formula, symmetry, case, functional, remark, result, measured
ordered Zr0.5Ti0.5Si, Pmn21, -, PBE, -, density of states within about 0.4 eV of the Fermi level 0.369 states/eV per atom, -
Pt3SSe5, R3, -, r²SCAN+rVV10, doubtful, density of states within about 0.2 eV of the Fermi level 0.158 states/eV per atom, -
WNbS3Te, P3m1, "Ta substituting for Nb, 1 in 4", PBE+D3(BJ), -, lattice constant a 3.229 Å; lattice constant c 12.76 Å; mean distance from the doped site to its 3 nearest neighbours 2.406 Å; change in volume per atom 0.059 %, -
CoFe, R-3m, "(10-10) slab, slab thickness = 4.3 Å", MEAM (force field), -, surface energy 2.28 J/m², -
hexagonal B2Re, -, "W-on-Re substitution, 1 out of 8", r2SCAN, -, lattice constant a 2.906 Å; lattice constant c 7.514 Å; mean distance from the doped site to its 8 nearest neighbours 2.267 Å; change in volume per atom 0.523 %, -
In2O3, C2/c, "(001) slab, slab thickness = 7.9 Å", PBEsol, -, calculated band gap 1.40 eV, bulk In2O3 (Ia-3): band gap 2.8 eV (indirect)
Li4Mg2PbSn, R-3m, "neutral Sn vacancy defect, 32 atoms per supercell", MS2, -, density of states within about 0.4 eV of the Fermi level 0.256 states/eV per atom, -
Cr3S4, C2/m, "(001) slab, slab thickness = 10.4 Å", PBEsol, not the ground state, work function 5.03 eV, -
AlAsGaN, P3m1, "(11-20) slab, slab thickness = 7.0 Å", PBEsol, -, ionization potential 4.91 eV, -
AgCoO2, R-3m, "neutral Co antisite on the Ag site, 28-atom cell, μ_i = μ_i(pure element)", PBEsol, -, formation energy 0.75 eV, -
ordered Cd0.5Hg0.5Cl2, C2/m, "freestanding sheet, thickness 1 layer", PBE+D3(BJ), -, electron affinity 4.93 eV, -
Mn2TiSnO6, R3, "Sc substituting for Ti, 1 in 4", r2SCAN, -, net spin moment of the cell 0.997 μB; largest spin moment on one atom 4.154 μB, -
Cr3N4Ta3W2, P4mm, -, revPBE, doubtful: it includes the strain energy of another functional's geometry, formation energy -0.49 eV per atom, -
ordered Ta0.5Nb0.5P, Imm2, -, PBE, -, lowest optical phonon at the zone centre (negative if imaginary) 157.3 cm⁻¹, -
AlB5N6, Cm, "neutral N vacancy (site 1 of 6), 36-atom cell", HSE06@PBE, -, calculated widest gap near the Fermi level 1.695 eV; calculated gap between filled and empty levels 1.198 eV; net spin moment of the cell 1 μB; largest spin moment on one atom 0.051 μB, -
O4TiV, P-421m, "(100) slab, slab thickness = 6.8 Å", PBEsol, -, largest spin moment on one atom 1.145 μB, -
GeO4Zr, Cmmm, -, PBEsol, -, volume 11.1 Å³ per atom, GeO4Zr (I41/a): volume 10.41 Å³/atom (diffraction)
ordered Hf0.25Zr0.25Ti0.5Se2, P2/m, "As-on-Se substitution (site 3 of 4), 1 out of 16", PET-OMat-S (machine-learned potential), doubtful: it includes the strain energy of another functional's geometry, substitution energy 1.97 eV, -
Cu2InO4Sc, P-3m1, -, SevenNet-l3i5 (machine-learned potential), -, volume 13.6 Å³ per atom, -
AlMg3Pt2, Fd-3m, "Fe-on-Pt substitution, 1 out of 8", PBE, doubtful: it includes the strain energy of another functional's geometry, substitution energy 2.41 eV, -
O6TeW, R-3, "neutral W vacancy defect, +1% biaxial strain in the (0001) plane of the ordered structure, 32-atom supercell", PBE, -, net spin moment of the cell 6.002 μB; largest spin moment on one atom 0.716 μB, -
CrP2V, Imm2, "(010) slab, slab thickness = 7.9 Å", WC, doubtful, density of states within about 0.2 eV of the Fermi level 0.989 states/eV per atom, -
Bi2Tl, P6/mmm, "neutral Bi vacancy defect, 36 atoms per supercell", PBE, -, mean outward shift of the defect site's first shell of neighbours -0.029 Å; largest shift of a host atom 0.161 Å, -
MnP-type PdSi, Pnma, -, r2SCAN, -, density of states within about 0.4 eV of the Fermi level 0.256 states/eV per atom, -
GaO6Sr2V, Fm-3m, "Cl-on-O substitution, 1 out of 24", PBEsol, -, net spin moment of the cell 1 μB; largest spin moment on one atom 0.977 μB, -
TaNbC2, C2/m, -, revPBE, -, density of states within about 0.4 eV of the Fermi level 0.328 states/eV per atom, -
Ag, Fm-3m, "(001) surface, 12.2 Å film", WC, -, density of states within about 0.2 eV of the Fermi level 0.276 states/eV per atom, -
HfMoN2, P-6m2, "(11-20) surface, 7.3 Å film", PBEsol, doubtful: it includes the strain energy of another functional's geometry, surface energy 1.46 J/m², -
ordered CdS0.5Se0.5, P-4m2, "neutral Se antisite on the S site, +1.5% biaxial strain in the (001) plane, 32-atom supercell", PBEsol, -, mean outward shift of the defect site's first shell of neighbours 0.088 Å; largest shift of a host atom 0.088 Å, -
tetragonal FLaO, -, "neutral O vacancy defect, 24-atom cell, μ_i = μ_i(pure element)", PBEsol, -, formation energy 6.97 eV, -
WTi3O8, Cmmm, "neutral O vacancy (site 2 of 3), 24-atom cell, from the pure elements", PW91, -, formation energy 5.41 eV, -
rutile-type O2Si, -, "(100) slab, slab thickness = 8.4 Å", LDA, -, ionization potential 8.78 eV, O2Si (amorphous): ionisation energy 9.4 eV